When InBN2 in P3m1 is calculated with HSE03, the calculated bandgap is 1.60 eV. In experiments on MnKF3 (cubic perovskite, Pm-3m), the density is 3.409 g/cm³ (298 K, X-ray density). When cubic perovskite MnKF3 (magnetic moments reversed on every other (110) plane) is calculated with DFT (PBEsol), the volumetric mass density is 3.469 g/cm³ and the ⟨d_NN⟩ is 2.255 angstrom. We ran DFT (r2SCAN) on ordered InAs0.5Sb0.5 in R3m, #160 and found that its V/N is 31.8 Å³/atom. Experimentally, unstrained Ag (Fm-3m) has a volume of 17.06 Å³/atom (diffraction). When Ag (-1% [001] uniaxial strain) is calculated with DFT (PBE), the V/N is 17.8 Å³/atom. When Sn2Zn3Cu in Pmm2, #25 (+1.5% biaxial strain in (100), no Poisson relaxation) is calculated with DFT (LDA), the DOS near E_F (about ±0.2 eV) is 0.297 states/eV per atom and the average of the two in-plane principal stresses (tension taken as positive) is 2.650 GPa. When In2AuCu2 in P3m1, #156 (+1% equibiaxial strain in (10-10)) is calculated with DFT (LDA), the DOS near E_F (about ±0.2 eV) is 0.250 states/eV per atom. We ran SevenNet-l3i5+D3(BJ) (machine-learned potential) on ZrAl6SrO12 in C2, #5 (-2% equibiaxial strain in (100)) and found that its V/N is 11.7 Å³/atom. We ran DFT (PBEsol) on FePtNi2 in P2/m and found that its lattice parameter a is 5.143 angstrom, its unit-cell edge length b is 3.625 angstrom, its cell length c is 8.077 angstrom, its volumetric mass density is 12.77 g/cm³, its ⟨d_NN⟩ is 2.473 angstrom and its lattice angle β of the conventional cell is 107.3 °.